Simulation summary

r2SCAN+U gives CdNiTc2O6 (Pc) a density of 6.94 g/cm³ and an energy above competing phases of 51 meV/atom.
r2SCAN+rVV10 predicts that HgCu2I4 (P-42m) has a density of 6.11 g/cm³, an energy above competing phases of 10 meV/atom and a cohesive energy of 2.36 eV/atom. Experiment gives HgCu2I4 (cubic (dark brown), F-43m) a density of 6.102 g/cm³.
r2SCAN+rVV10 gives α-Cr2CaO4 a density of 4.30 g/cm³, an energy above competing phases of 21 meV/atom and a cohesive energy of 5.78 eV/atom. Experiment gives Cr2CaO4 (phase not stated) a density of 4.8 g/cm³ (pycnometry).
DFT (r2SCAN) predicts that Ag3Cu2LaH2 (Cmmm) has a density of 8.18 g/cm³, a cohesive energy of 3.22 eV/atom and a states at Fermi level of 0.422 per eV per atom.
DFT (PBE) gives HfYbO3 (Pm-3m) a density of 9.49 g/cm³, an energy above competing phases of 180 meV/atom, a cohesive energy of 6.59 eV/atom and a states at Fermi level of 0.06 per eV per atom.
r2SCAN+rVV10 gives Gd3N2Br3 (P21/m) a density of 6.48 g/cm³ and a cohesive energy of 5.35 eV/atom.
DFT (r2SCAN) predicts that AlKF4 (P4/mbm) has a density of 3.03 g/cm³ and an energy above competing phases of -11 meV/atom.
r2SCAN+U gives Mo3Fe2NaO12 (P-1) a density of 3.93 g/cm³ and an energy above competing phases of 5 meV/atom.
DFT (PBE) gives rocksalt MgS (Fm-3m) a density of 2.62 g/cm³, an energy above competing phases of -740 meV/atom and a cohesive energy of 3.72 eV/atom. In experiments on MgS (Fm-3m), the density is 2.68 g/cm³ (pycnometry) and the cohesive energy is 4.04 eV per atom (with the zero-point energy taken out).
DFT (r2SCAN) predicts that LaCu3Hf4O12 (Im-3) has a density of 8.65 g/cm³, an energy above competing phases of 85 meV/atom, a cohesive energy of 6.63 eV/atom and a states at Fermi level of 0.43 per eV per atom.
r2SCAN+D4 gives GeSiF8 (I41/a) a density of 3.05 g/cm³ and an energy above competing phases of 9 meV/atom.
DFT (PBE) gives Ir13Ce5 (R-3m) a density of 16.21 g/cm³, an energy above competing phases of 4 meV/atom, a cohesive energy of 7.17 eV/atom and a states at Fermi level of 1.07 per eV per atom.
DFT (r2SCAN) predicts that InAgTe2 (I-42d) has a density of 5.82 g/cm³, an energy above competing phases of -42 meV/atom and a cohesive energy of 2.83 eV/atom. Measurements on it find a density of 6.12 g/cm³ (chalcopyrite, X-ray) and a cohesive energy of 2.68 eV per atom (mass spectrometry).
r2SCAN+rVV10 gives Ni3K2O4 (R-3m) a density of 4.11 g/cm³, an energy above competing phases of 38 meV/atom and a cohesive energy of 4.38 eV/atom.
DFT (r2SCAN) predicts that CrSbO4 (I41md) has a density of 6.09 g/cm³, an energy above competing phases of -113 meV/atom and a cohesive energy of 4.85 eV/atom.
DFT (PBEsol) gives Ga3Zn3Rb2As6 (R32) a density of 4.98 g/cm³ and a states at Fermi level of 0.26 per eV per atom.
DFT (r2SCAN) gives W2ScCuO8 (C2/m) a density of 3.41 g/cm³, an energy above competing phases of 64 meV/atom and a cohesive energy of 6.23 eV/atom.
r2SCAN+U gives Mo2SrO4 (P2/c) a density of 5.66 g/cm³ and an energy above competing phases of 40 meV/atom.
DFT (r2SCAN) gives CsNa5S3 (P-3m1) a density of 2.36 g/cm³, an energy above competing phases of 48 meV/atom and a cohesive energy of 2.89 eV/atom.
DFT (PBE) gives CoS2 (Pa-3) a density of 4.89 g/cm³, an energy above competing phases of 17 meV/atom, a cohesive energy of 4.08 eV/atom and a states at Fermi level of 0.34 per eV per atom. In experiments on it, the density is 4.821 g/cm³ (cattierite).
r2SCAN+rVV10 gives SnBrF (P4/nmm) a density of 5.66 g/cm³, an energy above competing phases of 37 meV/atom and a cohesive energy of 3.56 eV/atom.
DFT (r2SCAN) predicts that BeCa2Si3 (P6/mmm) has a density of 2.45 g/cm³, a cohesive energy of 4.13 eV/atom and a states at Fermi level of 0.29 per eV per atom.
r2SCAN+rVV10 gives NbKCl6 (P-6c2) a density of 2.37 g/cm³ and a cohesive energy of 3.70 eV/atom.
DFT (r2SCAN) predicts that VFeO4 (Pnc2) has a density of 4.76 g/cm³ and a cohesive energy of 5.58 eV/atom. Measurements on VFeO4 (P-1) find a density of 3.68 g/cm³.